Ti2BC in #63 by r²SCAN => volume 11 Å³/atom
MoTcCH in #156 by r²SCAN => volume 9 Å³/atom
infinite-layer LaPdO2 by r²SCAN => volume 14 Å³/atom
Li2CaSc3Al4 in #123 by r²SCAN => volume 21 Å³/atom
Hf3Rh3Ge2As in #189 by r²SCAN => volume 16 Å³/atom
Ni3P in #62 by PBEsol => volume 11 Å³/atom; vs measured: Ni3P (I-4): volume = 10.98 Å³/atom (diffraction)
TiAl2 in #139 by r²SCAN => volume 16 Å³/atom; vs measured: TiAl2 (Cmmm): volume = 16.09 Å³/atom (diffraction)
Na4Li2Te5 in #44 by r²SCAN => volume 29 Å³/atom